According to an estimate of Ce³⁺'s light (PBEsol ΔSCF and a learned potential's force constants), La12OCl34 (space group Pm, monoclinic) (site: La5) has a predicted Stokes shift ΔS of the Ce³⁺ activator of 0.13 eV and an est. emission FWHM per band (Ce³⁺ doublet, 300 K) of 141 meV.
According to DFT-r2SCAN, NaAlSe2 (space group Cc, monoclinic) has an enthalpy of formation of -1.2 eV per atom.
According to DFT-r2SCAN, the (114) surface of V3Re4Al (space group I4/mmm) has a γ_surf of 3.2 J/m².
According to r2SCAN+rVV10, a (21-31)-oriented surface of (XeF2)(TeF6) (space group R-3, rhombohedral) has a γ_surf of 0.1 J/m².
At the DFT-r2SCAN level, a (103)-oriented surface of IrCu2Zn (space group P4/nmm, tetragonal) shows a γ_surf of 1.7 J/m².
At the the study of doping limits (r2SCAN+rVV10, against HSE06's band edges) level, RbY2AsTe2 (space group P-3m1) shows an E_F − E_V at the p-type doping limit of -0.19 eV.
At the DFT-HSE06 level, NaBa2Sr2SiS4 (space group I-4, tetragonal) shows a calculated E_g (direct) of 2.25 eV and a calculated band gap including spin-orbit coupling of 2.12 eV.
According to DFT-r2SCAN, NbMn2Co4Bi4 (space group P4/mmm, tetragonal) has an enthalpy of formation of 0.1 eV per atom.
According to DFT-r2SCAN, La3Co4Si2B2Br (space group Amm2, orthorhombic) (remark: with most of the surface rearranged) has an elongation of the equilibrium morphology of 1.03, a flatness of the equilibrium crystal shape of 4.13, a percentage area of the main crystallographic form in the equilibrium habit of 65 %, an average surface energy of the equilibrium crystal shape of 0.68 J/m², an energy of formation of a 5 nm nanocrystal of -0.573 eV per atom and a sphericity of the equilibrium crystal shape of 0.68.
At the r2SCAN+rVV10 level, Ca5In2Sb6 (space group Pbam) shows a cell volume per atom of 30 Å³/atom.
According to DFT-r2SCAN, a neutral Bi vacancy in Bi5Ru2O12 (space group C2/m, monoclinic) has a net magnetic moment of the vacancy supercell relative to the pristine supercell of 0.96 Bohr magnetons.
According to DFT-PBEsol, Na4Cu6ZnP16 (space group I-43m) has a shear modulus of 33 GPa and a modulus of elasticity of 87 GPa.
According to HSEsol, ZnHfN2 (space group P3m1) has an enthalpy of formation of -1.2 eV per atom.
According to r2SCAN+rVV10, Hg9Cd5Zn6Te4S16 (space group P-4, tetragonal) has a total magnetic moment per atom of 0.0 μB per atom.
At the r2SCAN+rVV10 level, a (21-34)-oriented surface of NaInSe2 (space group R-3m, rhombohedral) shows a γ_surf of 0.5 J/m².
At the DFT-r2SCAN level, the (110) surface of MgAs2O6 (space group Pbcn) shows a γ_surf of 0.6 J/m².